DFT results

Compound, Symmetry, System, Method, Remark, Result, experiment
NaCu3O2, Ibam, -, HSE06 hybrid DFT, -, lattice thermal conductivity along the most conductive direction at 300 K from the Boltzmann transport equation with HSE06 8.23 W/m-K, -
(10-10)-oriented trigonal In2Te surface, "P-3m1, no. 164", -, r2SCAN+rVV10, -, vacuum work function 3.89 eV, -
rhombohedral CuGePSe, "R3m, no. 160", -, "r2SCAN, for the best-conducting or the mean polarisation", above a zero of ε1 at 0.53 eV that is too damped to count, lowest plasmon energy for the most conductive or the average polarisation 17.83 eV, -
triclinic diiodine hexaoxide (IO3), "P-1, no. 2", -, Boltzmann equation in r2SCAN+D4, -, "proportion of κL due to wave-like phonon tunnelling at 300 K (Boltzmann equation, r2SCAN) 6.45 %; mean κ_lat at T = 300 K obtained by solving the phonon Boltzmann equation with r2SCAN force constants 3.36 W/m-K; mean phonon Γ/ω (r2SCAN+vdW, 300 K) 1.9 %; κ_lat along the lowest-conductivity axis (T = 300 K, BTE, r²SCAN) 1.48 W/m-K; κL,max/κL,min (r2SCAN+vdW, 300 K) 3.34", -
chalcopyrite lithium gallium telluride, -, "gap: HSE06, wavelength: 248, period: 100, width: 30, height: 100", "r2SCAN with the gap of HSE06, with independent particles", -, film n at 248 nm 2.76; 248 nm k value of the film 1.57, -
rhombohedral Cr8Ru, "R-3, no. 148", -, r2SCAN meta-GGA, -, net spin moment 0.00 μB per atom, -
orthorhombic LaAuO3, "Pbcm, no. 57", -, HSE06 hybrid DFT, -, mean atomic volume 15.1 Å3/atom, volume = 15.02 Å³/atom (diffraction)
orthorhombic manganese aluminum oxide (MnAl2O4), "Imma, no. 74", -, r2SCAN meta-GGA, -, incompressibility 208 GPa, "MnAl2O4 (Fd-3m): bulk modulus = 200 GPa (single crystal, Brillouin scattering)"
Ruddlesden–Popper Sr3Ti2O7, I4/mmm, -, HSE06 hybrid DFT, -, "calculated smallest direct band-gap energy Eg,dir 3.74 eV", -
tetragonal CaPt3Ge, "P4mm, no. 99", -, r2SCAN meta-GGA, -, shear modulus of elasticity 53 GPa; elastic modulus (E) 141 GPa, -
Bi2SbTe3, P-3m1, -, r2SCAN+rVV10, "without scattering by electrons; metallic, and in good metals electrons carry most of the heat; the lattice part leaves out scattering by electrons, so may be too high", "BTE-calculated LTC along the a axis at 300 K using r2SCAN 2.17 W/m-K; component of the lattice thermal conductivity tensor along b at 300 K (DFT-r2SCAN, BTE) 2.17 W/m-K; phonon thermal conductivity along the c axis at 300 K from r2SCAN Boltzmann transport calculations 0.46 W/m-K; κL (avg., isotopically pure, 300 K, r2SCAN-BTE) 1.61 W/m-K; lattice thermal conductivity along the most conductive direction at 300 K (BTE, r2SCAN) 2.17 W/m-K", -
monoclinic ZnTiNb2O8, "P2, no. 3", -, r2SCAN+rVV10, -, ΔEf -2.85 eV atom⁻¹, -